G0W0 from r2SCAN run on Ca3SbN (#221), start: r²SCAN finished: smallest vertical quasi-particle gap at the G₀W₀ level with an r²SCAN reference = 1.48 eV, ΔEg (direct minus fundamental, G0W0 from r²SCAN) = 0.00 eV
the study of a defect (r2SCAN, against HSE06's band edges) run on Zr6O11 (Pmm2), interstitial O finished: formation energy of the defect with the Fermi level at mid-gap, under growth conditions that favour it = -1.11 eV, interstitial E_f at EF = Eg/2 (elemental chemical potential) = -6.53 eV
DFT (r2SCAN) run on ReCd16Si15N32 (#1) finished: E_form = -0.64 eV atom⁻¹
r2SCAN+rVV10 run on Sc4GeS2 (#63) finished: shear modulus μ = 53 GPa, tensile modulus = 135 GPa
r2SCAN+U run on ZnCu24Ba7O32 (#1) finished: magnetization M = 0.00 Bohr magnetons per atom
DFT (r2SCAN) run on Mo12IrSc7O48 (#1) finished: magnetization M = 0.00 Bohr magnetons per atom
DFT (r2SCAN) run on Ba3Mo2O8 (C2/c) finished: maximum local magnetic moment = 0.36 μ_B, Js = 0.00 T, energy advantage of parallel spin alignment over the best alternative arrangement = -15 meV per magnetic atom
DFT (r2SCAN) run on Zn4Rh2Pr (#139) finished: incompressibility = 129 GPa
r2SCAN+rVV10 run on theta-Al2O3 (#12) finished: volume per atom = 9.3 Å³/atom [measured: volume = 9.37 Å³/atom (diffraction)]
DFT (r2SCAN) run on HfTiN2 (R-3m), interstitial Fe finished: Eb of one added Fe atom = -5.44 eV, volume change on inserting one Fe atom = 16.6 Å3, change in total magnetization of the cell upon insertion of one Fe atom = 0.00 μ_B
r2SCAN+U run on FeLaO3 perovskite (#62), (001)-oriented surface finished: surface formation energy = 1.26 J/m^2
HSE06+D3 run on Ge3TeSe2 (Cmc21) finished: magnetization M = 0.00 Bohr magnetons per atom
a hydrogen-like model (on r2SCAN's band mass) run on GaAlSb2 (R3m), Hg on Ga's site (remark: a hydrogen-like estimate) finished: energy of the defect's acceptor level (E_VBM = 0) = 0.03 eV, min(ET − EV, EC − ET) for the deepest defect level = 0.03 eV
DFT (r2SCAN) run on Ga3Sr3N5 (#2) finished: shear modulus μ = 49 GPa, tensile modulus = 127 GPa
hybrid DFT (HSE06) run on AgTl3Te2 (#14) finished: calculated bandgap = 0.90 eV
DFT (r2SCAN) run on Ir3Ge7 (#229), (321)-oriented surface finished: surface formation energy = 1.04 J/m^2
r2SCAN+rVV10 run on Hf2CuTlSe5 (#63) finished: calculated bandgap = 0.84 eV
r2SCANh run on Ga24ZrSi5O48 (P2/m) finished: volume per atom = 10.6 Å³/atom
r2SCAN+U run on Li5Mn6O12 (P1) finished: shear modulus μ = 62 GPa, tensile modulus = 155 GPa
r2SCAN+rVV10 run on PtCuTe4 (#10) finished: shear modulus μ = 30 GPa, tensile modulus = 77 GPa
hybrid DFT (HSE06) run on Ag5LaBa2S6 (#12) finished: calculated smallest direct band-gap energy Eg,dir = 2.39 eV, calculated SOC-corrected band gap = 2.20 eV
DFT (LDA) run on V5P3N (#193), compare: mixture finished: DFT-LDA atomic volume = 10.90 Å³/atom, E_f (LDA) = -1.052 eV atom⁻¹, highest LDA on-site magnetic moment = 0.00 μ_B
r2SCAN+rVV10 run on TiCu2Cs2Te4 (#21) finished: magnetization M = 0.00 Bohr magnetons per atom
hybrid DFT (HSE06) run on chalcopyrite SnBeAs2 finished: calculated smallest direct band-gap energy Eg,dir = 1.53 eV, calculated SOC-corrected band gap = 1.21 eV, ρ_calc = 5.22 g/cm3, E_compound − E_competing phases = -63 meV/atom
r2SCAN+U+rVV10 run on V3K3O8 (#164), (01-12)-oriented surface finished: surface formation energy = 0.64 J/m^2
DFT (r2SCAN) run on PtHfGe (#62) finished: incompressibility = 190 GPa
DFT (r2SCAN) run on Be2ZnS3 (#9), (010)-oriented surface finished: IP = 6.51 eV
DFT (r2SCAN) run on Ra3LaO4 (C2/m) finished: shear modulus μ = 38 GPa, tensile modulus = 97 GPa
vdW-DF-cx run on Ta2Te (#129), (001)-oriented surface finished: work function = 3.93 eV
DFT (r2SCAN) run on orthorhombic Ba2SiO4 (#62), neutral oxygen vacancy (VO), O-rich finished: defect formation energy = 6.07 eV
PET-MAD, in a cluster expansion on structures that the potential relaxed and DFT didn't run on In3Hg2Ag3Te8 (#81), pair: Ag Hg finished: disordering temperature from a cluster expansion fitted to a machine-learning potential = 770 K, cluster-expansion antisite content at 1000 K based on a machine-learning force field = 29.8 %, energy of ordering from the cluster expansion of a machine-learned force field = 18 meV/atom
r2SCAN+rVV10 run on PdMgLiSb (#216) finished: magnetization M = 0.00 Bohr magnetons per atom